Calculated properties

Q: What does DFT (r2SCAN) give for Li4RhO4 in P4_2/mnm?
A: The computed least direct gap is 1.64 eV.

Q: What does r²SCAN+U+rVV10 give for CrVO5 in P4/n?
A: The density is 3.62 g/cm³ and the energy above competing phases is 41 meV/atom.

Q: What does a Pourbaix diagram (r²SCAN, with tabulated energies of ions and oxides) give for K2Pd3Te4 in Fmmm?
A: The largest share of its atoms other than O and H that dissolve or leave as gas at pH 7 from −0.7 to 0.7 V is 60 %, the volume of the solids with oxygen that it turns into where it is least stable at pH 7 from −0.7 to 0.7 V, over its own is 0.0 and the largest driving force to decompose in water at pH 7 from −0.7 to 0.7 V is 0.52 eV per atom.

Task: estimate the DFT (r2SCAN) result for KFeRuF7 in Imma.
Answer: volume 15 Å³ per atom

Q: What does r²SCAN+D4 give for (PCl3)(BrCl) in P1?
A: The formation energy is -0.6 eV per atom.

Task: estimate the r²SCAN+rVV10 result for BaBeSi2Te6 in P1.
Answer: energy above competing phases 23 meV/atom

Q: What does DFT (r2SCAN) give for LiLuO2 in Pbca?
A: The magnetic moment is 0.0 μB per atom.

Q: What does DFT (r2SCAN) give for WC-type TaN?
A: The density is 15.03 g/cm³, the energy above competing phases is 22 meV/atom, the cohesive energy is 7.71 eV/atom and the states at Fermi level is 0.03 per eV per atom.
In the lab, TaN (hexagonal, P-62m) shows a cohesive energy of 7.8 eV per atom (atomization enthalpy at 298 K, thermochemical cycle). In the lab, TaN (phase not stated) shows a density of 14.4 g/cm³.

Q: What does r²SCAN+U give for Sr3Cr10O16 in Pmm2 (remark: the magnetic order is undecided)?
A: The largest atomic moment is 3.00 μB, the magnetisation is 0.00 T, the size of the spin polarisation at Fermi level is 1 % and the lead of parallel spins over the best other order is -83 meV per magnetic atom.

Q: What does DFT (r2SCAN) give for LaRu3Si2 in P6/mmm?
A: The density is 8.27 g/cm³, the energy above competing phases is 96 meV/atom and the states at Fermi level is 0.26 per eV per atom.

Q: What does r²SCAN+rVV10 give for Re3Se3SBr in P-1?
A: The density is 8.12 g/cm³ and the cohesive energy is 5.10 eV/atom.

Q: What does PBE0 give for Na(ClO4)He4 in P-42m?
A: The volume is 23 Å³ per atom.

Q: What does DFT (r2SCAN) give for TlV3O8 in P2_1/m?
A: The magnetic moment is 0.0 μB per atom.

Task: estimate the DFT (r2SCAN) result for Ba2ZnF6 in Cmce.
Answer: formation energy -3.7 eV per atom

Q: What does DFT (r2SCAN) give for Ac4O5Te in I-4m2?
A: The volume is 23 Å³ per atom.

Q: What does r²SCAN+U give for RbFeO2 in Pna2_1?
A: The volume is 17 Å³ per atom.
Experimentally, RbFeO2 (Pbca) has a volume of 16.86 Å³/atom (298 K, diffraction).

Task: estimate the DFT (PBE) result for LuNbCS in R3m.
Answer: volume 15 Å³ per atom

Q: What does DFT (r2SCAN) give for Ni2Be2Cd in I4/mmm?
A: The computed band gap is 0.0 eV.

Task: estimate the scattering in proportion to the density of states in r²SCAN with spin-orbit coupling result for K3Cu3Sb2 in R-3m (temperature: 300, doping: 20).
Answer: Seebeck coefficient with 10²⁰ electrons per cm³ at 300 K, with scattering in proportion to the density of states -94 μV/K and Seebeck coefficient with 10²⁰ holes per cm³ at 300 K, with scattering in proportion to the density of states 244 μV/K

Q: What does DFT (r2SCAN) give for Li2ZrPd2As2 in R-3m?
A: The energy above competing phases is 21 meV/atom.

Task: estimate the DD-RSH-CAM with spin-orbit coupling result for Hg2As2PI in C2/c.
Answer: computed band gap 1.4 eV

Q: What does r²SCAN+rVV10 give for Rb2S3 in Cmc2_1?
A: The shear modulus is 10 GPa and the Young's modulus is 25 GPa.

Q: What does DFT (PBE) give for SrTa2O6 in P-3?
A: The magnetic moment is 0.0 μB per atom.

Task: estimate the DFT (r2SCAN) result for AlF3 in P6_322.
Answer: density 3.59 g/cm³, energy above competing phases 51 meV/atom and cohesive energy 5.38 eV/atom
Experiment gives AlF3 (R-3c) a cohesive energy of 2067.5 kJ/mol, or 5.3571 eV per atom (298 K, enthalpy of atomisation at 298.15 K). Experiment gives AlF3 (trigonal, R-3c) a density of 3.1 g/cm³.

Q: What does DFT (r2SCAN) give for AgMnF3 in Pnma?
A: The volume is 13 Å³ per atom.

Task: estimate the DFT (r2SCAN) result for W3ReB4 in Amm2.
Answer: volume 10 Å³ per atom

Q: What does hybrid DFT (HSE06) give for CdI2-type PtO2?
A: The computed band gap is 3.0 eV.
When PtO2 (P-3m1) is measured, the band gap is 1.8 eV (nanostructure, quoted from Jin et al.).

Task: estimate the DFT (r2SCAN) result for Sr2Ta2O7 in Cmcm.
Answer: energy given off on taking up solid Si 0.78 eV per Si atom and mass that the first step takes up as Si 10.7 %

Q: What does DFT (PBE) give for W2O5F in P4/mmm?
A: The volume is 14 Å³ per atom.

Task: estimate the DFT (r2SCAN) result for SrMgTiO4 in Pnma.
Answer: density 4.35 g/cm³, energy above competing phases 192 meV/atom and cohesive energy 5.92 eV/atom

Task: estimate the DFT (r2SCAN) result for V3Mo2GaC4 in P6_3/mmc.
Answer: magnetic moment 0.0 μB per atom

Task: estimate the DFT (r2SCAN) result for GdTa3Ge in Pmmn.
Answer: magnetic moment 0.0 μB per atom